[r²SCAN+rVV10] bismuth triselenide [R-3c, no. 167]: me* (∥ ab) = 0.26 m0, electron effective mass along c = 0.25 m0; vs experimental value: Bi2Se3 (R-3m): electron mass = 0.25 m_e (9e+19 carriers per cm³, along c, high carrier concentration, nonparabolic band, Shubnikov-de Haas); Bi2Se3 (rhombohedral tetradymite type, R-3m): electron mass = 0.19 m_e (in the basal plane, ARPES)
[r²SCAN+rVV10] C7H11MnN5O7 [P-1, no. 2]: me* at 10° from [1−10] = 24 m0
[r2SCAN] BiNa2PuS4 [P2/m, no. 10]: me* at 11° from [101] = 15 m0, electron effective mass along the b axis = 28 m0, me* at 11° from [10−1] = 46 m0
[r2SCAN] Ca2ScTaN4 [P2/m]: electron effective mass along the b axis = 0.19 m0, conduction-band effective mass along the [101] axis = 0.25 m0, me* at 3° from [10−1] = 1.6 m0
[r²SCAN+rVV10] Br4Cl2OsRb2 [C2/m, no. 12]: electron effective mass along the b axis = 9.1 m0, me* at 14° from [10−1] = 11 m0, me* at 23° from [101] = 24 m0
[r²SCAN+rVV10] RbCrP2Se2S5 [C2]: electron effective mass along the b axis = 1.4 m0, conduction-band effective mass at 23° from the normal to the (001) plane = 24 m0, me* at 11° from [10−1] = 42 m0
[r2SCAN] NaScW2O8 [P2/c]: electron effective mass along c = 1.6 m0, electron effective mass along the b axis = 4.9 m0
[r²SCAN+rVV10] BrCl5Cs2Tc [I4mm, no. 107]: me* (∥ ab) = 3.2 m0
[r²SCAN+rVV10] BeCl4NaRb [P21/m, no. 11]: electron effective mass at 17° from the c axis = 0.41 m0, me* (17° from a*) = 0.43 m0, electron effective mass along the b axis = 0.44 m0
[r²SCAN+rVV10] CoH4C6O3 [P-1, no. 2]: effective electron mass at 2° to the a direction = 5.2 m0, electron effective mass at 2° from the normal to the ac plane = 12 m0
[r²SCAN+U] Li2Cr(CO3)(PO4) [P21]: electron effective mass along the b axis = 6.3 m0
[r²SCAN+rVV10] Rb3As [P63/mmc]: me* (∥ ab) = 0.18 m0, electron effective mass along c = 0.11 m0
[r²SCAN+rVV10] Na2BiSnCl8 [P2/m]: me* at 5° from [101] = 2.9 m0, electron effective mass along the b axis = 15 m0, me* at 8° from [10−1] = 27 m0
[r²SCAN+rVV10] ordered Hg0.5Zn0.5Te [Pmn21, no. 31]: electron effective mass along the b axis = 0.055 m0, electron effective mass along [100] = 0.056 m0, electron effective mass along c = 0.063 m0
[r2SCAN] GaCmTeO6 [P-31c, no. 163]: me* (∥ ab) = 0.42 m0, electron effective mass along c = 0.52 m0
[r2SCAN] F8In2NpSr [Pmmm, no. 47]: electron effective mass along [100] = 38 m0
[r2SCAN] Na4ZrMo4O16 [I41/a]: me* (∥ ab) = 4.6 m0, electron effective mass along c = 9.0 m0
[r2SCAN] As2BaO8Pt [C2/m, no. 12]: electron effective mass along the b axis = 0.71 m0, me* at 3° from [10−1] = 3.5 m0
[r²SCAN+U] Ba5Ho8Mn4O21 [I4/m, no. 87]: me* (∥ ab) = 13 m0, electron effective mass along c = 1.4 m0
[r2SCAN] IrO7Pb3 [Cmcm, no. 63]: electron effective mass along c = 0.80 m0, electron effective mass along the b axis = 0.83 m0, electron effective mass along [100] = 4.0 m0
[r²SCAN+U+rVV10] Li5CrI8 [Cmmm]: electron effective mass along [100] = 1.6 m0, electron effective mass along c = 1.7 m0, electron effective mass along the b axis = 15 m0
[r²SCAN+rVV10] C18H13ClN2O [P-1, no. 2]: me* (2° from a*) = 2.0 m0, electron effective mass along c = 8.2 m0
[r²SCAN+rVV10] Sb2O2BrCl [P4mm]: me* (∥ ab) = 0.28 m0, electron effective mass along c = 0.99 m0
[r2SCAN] Hf2N2O [P1, no. 1]: me* at 6° from [10−1] = 0.60 m0, electron effective mass at 5° from the normal to the ac plane = 0.68 m0, me* at 5° from [101] = 0.80 m0